Calculated properties

crystal; symmetry; case; experimental value; functional; remark; cell volume per atom [A^3/atom]
hcp In; -; -; In (I4/mmm): volume = 25.49 Å³/atom (diffraction); BLYP; -; 31.5
AgInTe2O8; C2/m; +3% biaxial strain in the (001) plane; -; r²SCAN; doubtful: it relaxed to a cell whose proportions differ from the given one's by over 8%; 16.4
Rb3MoO3F3; R3; -; -; HSE; -; 19.4
AuSn; I4/mmm; -; AuSn (P63/mmc): volume = 22.35 Å³/atom (diffraction); PET-OMAD-S (machine-learned potential); -; 22.7
Nb3Mo2WB6; C2; -; -; GGA-PBEsol; -; 10.7
CaO2; Immm; -2.25% biaxial strain in the (100) plane; -; SCAN; -; 12.3
CuNiGe4; R-3m; -; -; r²SCAN; -; 16.1
In4TeSe2S; Pm; -; -; rVV10; -; 31.7
Nb2VMo; Fm-3m; -; -; SevenNet-0 (machine-learned potential); -; 16.5
Mg2CdZnSe4; P-42m; -; -; r2SCAN+D3(BJ)-ATM; -; 25.6
Co2NiIn3; C2/m; -; -; PET-OMat-S (machine-learned potential); -; 16.0
Mg2GaGe; Amm2; -; -; PET-MAD-S 1.6 (machine-learned potential); -; 19.6
ordered Sr0.5Ca0.5O; R-3m; -4.5% biaxial strain in the (11-20) plane; -; rigid-ion Morse (force field); -; 14.4
Bi2AsSe; C2/m; -; -; HSE; -; 27.1
hcp Os; -; -; volume = 13.99 Å³/atom (diffraction); DFT-LDA; -; 13.6
CdTe; -; -0.5% uniaxial strain along [111]; unstrained CdTe (F-43m): volume = 34.01 Å³/atom (diffraction); Stillinger-Weber (force field); -; 33.9
NbRuBi; F-43m; -; -; rSCAN; -; 20.5
ordered Zn0.5Cd0.5SnP1.5As0.5; P1; -; -; r²SCAN; -; 24.7
TiPdSi; P-6m2; -; -; r2SCAN+rVV10; -; 14.5
SrAg4Sb2; R-3m; +2% uniaxial strain along [11-20]; unstrained SrAg4Sb2 (R-3m): volume = 23.19 Å³/atom (295 K, diffraction); r²SCAN; -; 23.7
ordered Mg0.2Zn0.8Te0.8S0.2; I-4; -; -; GGA-PBEsol; -; 26.8
SrTiO3; R3c; -; SrTiO3 (Pm-3m): volume = 11.91 Å³/atom (diffraction); rigid-ion Morse (force field); doubtful; 12.1
PrFe2; Fd-3m; -; -; GGA-PBEsol; doubtful; 14.5
ordered Sn0.125Ge0.625Si0.25; Amm2; -; -; r²SCAN; -; 23.5
GaBP2; P-4m2; at 2 GPa; -; PET-OMAD-S (machine-learned potential); -; 15.2
Hf3Te2; I4/mmm; -0.75% biaxial strain in the (001) plane; -; HSE06+D3(BJ); -; 22.6
Zn3Se2Te; C222; -; -; GGA-PBEsol; -; 21.8
ordered Mg0.6Cd0.4Se; I-4m2; -; -; HSE; -; 27.4
MgAl5; P-6m2; -; -; r2SCAN+rVV10; -; 16.7
PbSn2SSe2; P-3m1; -; -; optB88-vdW; -; 28.1
Cs2AcLaSe4; P2/m; -; -; r2SCAN+SOC; -; 37.7
Ag2Ga2S3Se; C2; -; -; PET-OMAD-S (machine-learned potential); -; 21.7